Boltzmann equation in r2SCAN predicts that TaBO4 (space group I41/amd) (temperature: 300, grain: 1000) has a direction-averaged lattice contribution to the thermal conductivity at room temperature from Boltzmann transport theory at the r2SCAN level of 46.11 W/(m·K), a lattice thermal conductivity along the least conductive direction at room temperature (BTE, r2SCAN) of 43.19 W/(m·K), a max/min LTC anisotropy at room temperature (DFT-r2SCAN + BTE) of 1.20, an average phonon broadening relative to mode frequency at room temperature from the BTE with the r2SCAN functional of 0.60 %, a coherence fraction κ_C/(κ_P + κ_C) at room temperature from r2SCAN BTE calculations of 1.00 % and a r2SCAN-BTE mean phonon thermal conductivity κ_ph at room temperature with 1000 nm grains of 35.21 W/(m·K). Boltzmann equation in r2SCAN predicts that tetragonal AlBN2 (space group #115) (temperature: 300, grain: 20) has a direction-averaged lattice contribution to the thermal conductivity at room temperature from Boltzmann transport theory at the r2SCAN level of 92.61 W/(m·K), a lattice thermal conductivity along the least conductive direction at room temperature (BTE, r2SCAN) of 76.68 W/(m·K), a max/min LTC anisotropy at room temperature (DFT-r2SCAN + BTE) of 1.31, an average phonon broadening relative to mode frequency at room temperature from the BTE with the r2SCAN functional of 0.54 %, a coherence fraction κ_C/(κ_P + κ_C) at room temperature from r2SCAN BTE calculations of 0.15 % and a direction-averaged κ_L (r2SCAN, 300 K, 20 nm grains) of 23.6 W/(m·K). Boltzmann equation in r2SCAN gives orthorhombic TiGe3O8 (space group #65) (temperature: 300) a direction-averaged lattice contribution to the thermal conductivity at room temperature from Boltzmann transport theory at the r2SCAN level of 23.64 W/(m·K), a κ_lat along the lowest-conductivity axis (T = 300 K, r²SCAN) of 20.7 W/(m·K), a max/min LTC anisotropy at room temperature (DFT-r2SCAN + BTE) of 1.42, an average phonon broadening relative to mode frequency at room temperature from the BTE with the r2SCAN functional of 1.41 % and a coherence fraction κ_C/(κ_P + κ_C) at room temperature from r2SCAN BTE calculations of 2.67 %. Boltzmann equation in r2SCAN+rVV10 predicts that α-AgMgSb (temperature: 300) has a direction-averaged lattice contribution to the thermal conductivity at room temperature from Boltzmann transport theory at the r2SCAN level of 0.52 W/(m·K), a lattice thermal conductivity along the least conductive direction at room temperature (BTE, r2SCAN) of 0.52 W/(m·K), a max/min LTC anisotropy at room temperature (DFT-r2SCAN + BTE) of 1.05, a mean relative phonon linewidth at room temperature (dispersion-corrected r2SCAN) of 6.7 % and a wave-like tunneling fraction of the lattice thermal conductivity at room temperature from r2SCAN with van der Waals corrections of 42 %. Experimentally, AgMgSb (I-4c2) has a thermal conductivity of 0.85 W/(m K) (300 K, less the electrons' part, fit to measured lattice thermal conductivity). Boltzmann equation in r2SCAN gives wurtzite GaN (temperature: 300, grain: 20) a direction-averaged lattice contribution to the thermal conductivity at room temperature from Boltzmann transport theory at the r2SCAN level of 230.54 W/(m·K), a lattice thermal conductivity along the least conductive direction at room temperature (BTE, r2SCAN) of 229.74 W/(m·K), a max/min LTC anisotropy at room temperature (DFT-r2SCAN + BTE) of 1.01, an average phonon broadening relative to mode frequency at room temperature from the BTE with the r2SCAN functional of 0.17 %, a coherence fraction κ_C/(κ_P + κ_C) at room temperature from r2SCAN BTE calculations of 0.02 % and a direction-averaged κ_L (r2SCAN, 300 K, 20 nm grains) of 21.1 W/(m·K). When GaN (P63mc) is measured, the thermal conductivity is 2.3 W/(cm K) (bulk). Boltzmann equation in r2SCAN+rVV10 gives CaPo (space group P63/mmc) (temperature: 300) a direction-averaged lattice contribution to the thermal conductivity at room temperature from Boltzmann transport theory at the r2SCAN level of 4.09 W/(m·K), a lattice thermal conductivity along the least conductive direction at room temperature (BTE, r2SCAN) of 4.04 W/(m·K), a max/min LTC anisotropy at room temperature (DFT-r2SCAN + BTE) of 1.04, an average phonon broadening relative to mode frequency at room temperature from the BTE with the r2SCAN functional of 1.93 % and a coherence fraction κ_C/(κ_P + κ_C) at room temperature from r2SCAN BTE calculations of 3.33 %. Boltzmann equation in r2SCAN gives rhombohedral YGe2Si6O (space group #166) (temperature: 300) a direction-averaged lattice contribution to the thermal conductivity at room temperature from Boltzmann transport theory at the r2SCAN level of 23.58 W/(m·K), a κ_lat along the lowest-conductivity axis (T = 300 K, r²SCAN) of 8.68 W/(m·K), a lattice thermal conductivity anisotropy κ_max/κ_min at room temperature (r2SCAN) of 3.6, a mean relative phonon linewidth at room temperature (r2SCAN) of 0.6 % and a coherence fraction κ_C/(κ_P + κ_C) at room temperature from r2SCAN BTE calculations of 1.36 %. Boltzmann equation in r2SCAN predicts that monoclinic Ga3La2KGeAs4O2 (space group #11) (temperature: 300) has a direction-averaged lattice contribution to the thermal conductivity at room temperature from Boltzmann transport theory at the r2SCAN level of 5.33 W/(m·K), a κ_lat along the lowest-conductivity axis (T = 300 K, r²SCAN) of 2.43 W/(m·K), a lattice thermal conductivity anisotropy κ_max/κ_min at room temperature (r2SCAN) of 3, a mean relative phonon linewidth at room temperature (r2SCAN) of 1.2 % and a coherence fraction κ_C/(κ_P + κ_C) at room temperature from r2SCAN BTE calculations of 5.28 %. Boltzmann equation in r2SCAN predicts that KBaBiUO7 (space group Imma) (temperature: 300) has a direction-averaged lattice contribution to the thermal conductivity at room temperature from Boltzmann transport theory at the r2SCAN level of 1.64 W/(m·K), a lattice thermal conductivity along the least conductive direction at room temperature (BTE, r2SCAN) of 1.35 W/(m·K), a max/min LTC anisotropy at room temperature (DFT-r2SCAN + BTE) of 1.46, an average phonon broadening relative to mode frequency at room temperature from the BTE with the r2SCAN functional of 4.29 % and a coherence fraction κ_C/(κ_P + κ_C) at room temperature from r2SCAN BTE calculations of 25.55 %. Boltzmann equation in r2SCAN predicts that rhombohedral Al4GaN5 (space group #160) (temperature: 300, grain: 20) has a direction-averaged lattice contribution to the thermal conductivity at room temperature from Boltzmann transport theory at the r2SCAN level of 138.59 W/(m·K), a lattice thermal conductivity along the least conductive direction at room temperature (BTE, r2SCAN) of 68.35 W/(m·K), a max/min LTC anisotropy at room temperature (DFT-r2SCAN + BTE) of 2.54, an average phonon broadening relative to mode frequency at room temperature from the BTE with the r2SCAN functional of 0.20 %, a coherence fraction κ_C/(κ_P + κ_C) at room temperature from r2SCAN BTE calculations of 0.00 % and a direction-averaged κ_L (r2SCAN, 300 K, 20 nm grains) of 22.0 W/(m·K). Boltzmann equation in r2SCAN gives rhombohedral V4Ba6SeS15 (space group #161) (temperature: 300) a direction-averaged lattice contribution to the thermal conductivity at room temperature from Boltzmann transport theory at the r2SCAN level of 0.29 W/(m·K), a lattice thermal conductivity along the least conductive direction at room temperature (BTE, r2SCAN) of 0.29 W/(m·K), a max/min LTC anisotropy at room temperature (DFT-r2SCAN + BTE) of 1.01, a mean relative phonon linewidth at room temperature (r2SCAN) of 5.4 % and a wave-like tunneling fraction of the lattice thermal conductivity at room temperature calculated with r2SCAN of 69 %. Boltzmann equation in r2SCAN predicts that rhombohedral ScRhB2O6 (space group #148) (temperature: 300, grain: 1000) has a direction-averaged lattice contribution to the thermal conductivity at room temperature from Boltzmann transport theory at the r2SCAN level of 26.06 W/(m·K), a lattice thermal conductivity along the least conductive direction at room temperature (BTE, r2SCAN) of 20.03 W/(m·K), a max/min LTC anisotropy at room temperature (DFT-r2SCAN + BTE) of 1.45, an average phonon broadening relative to mode frequency at room temperature from the BTE with the r2SCAN functional of 0.81 %, a coherence fraction κ_C/(κ_P + κ_C) at room temperature from r2SCAN BTE calculations of 1.05 % and a r2SCAN-BTE mean phonon thermal conductivity κ_ph at room temperature with 1000 nm grains of 22.95 W/(m·K).